compound & space group & case & expt. & theory & remark & result \\
\hline
(010) In4AlAs2Sb3 surface & Cm & 4.5 Å thick & - & PBEsol & - & electron affinity (EA) 3.71 eV \\
Cu6In3AlGa2O12 & P-31m & - & - & LDA & - & computed bandgap energy 0.43 eV \\
Zn2SeS & P-4m2 & neutral Li at an interstitial site (Li_i), +2% biaxial strain in the (001) plane, 32-atom supercell & - & PBEsol & - & computed widest gap in the density of states around E_F 1.440 eV; computed HOMO-LUMO gap 0.000 eV \\
yttrium monoaluminate (YAlO3) & R-3c & (11-20) surface plane, 5.3 Å thick & - & HSE06@PBE & - & electron affinity (EA) 1.99 eV \\
(110) IrCo2Ni surface & Pmmm & 8.4 Å thick & - & r2SCAN & not the ground state & workfunction 5.08 eV \\
ilmenite-type sodium metaniobate & - & neutral Nb vacancy (V_Nb), 40-site supercell & - & PBEsol & - & net spin magnetic moment per cell 5 μ_B; max. atomic spin moment m_s 0.808 μ_B \\
sodium trivanadate (NaV3O8) & P21/m & neutral O vacancy (Vac_O) (site 1 of 8), 48-site supercell & - & r2SCAN & - & net spin magnetic moment per cell 2 μ_B; max. atomic spin moment m_s 0.294 μ_B \\
CdHg4Se4Te & Imm2 & - & - & PET-MAD-S 1.6+D3(BJ) (machine-learned potential) & - & E_form -0.31 eV/atom \\
SnBi2Te4 & - & two-dimensional (2D) nanosheet & - & r2SCAN & - & computed widest gap in the density of states around E_F 0.974 eV; computed HOMO-LUMO gap 0.974 eV \\
PdTa2Te2SSe3 & - & two-dimensional (2D) nanosheet & - & PBE & doubtful & workfunction 4.87 eV \\
In2Ga3AlSb2As4 & Cm & - & - & r2SCAN & - & E_form -0.35 eV/atom \\
molybdenum (Mo) & Im-3m & - & a = 3.15 Å (bcc, 298 K) & r2SCAN & - & lattice parameter a 3.154 Å \\
BiSbTe3 & P2/m & two-dimensional (2D) nanosheet, layer count 3 & - & PBE+D3(BJ) & doubtful & energy of cleavage 0.42 J/m² \\
(11-20) alpha-lithium metagallate surface & - & 7.3 Å thick & - & MACE-MPA-0 (machine-learned potential) & - & surface energy per unit area 1.45 J/m² \\
(100) Sr2TiSnO6 surface & I4/m & 8.4 Å thick & - & r2SCAN & - & electron affinity (EA) 3.53 eV \\
LuTaO4 & Pc & - & LuTaO4 (P2/c): volume = 11.92 Å³/atom (diffraction) & SevenNet-0 (machine-learned potential) & - & volume per atom 12.3 Å3/atom \\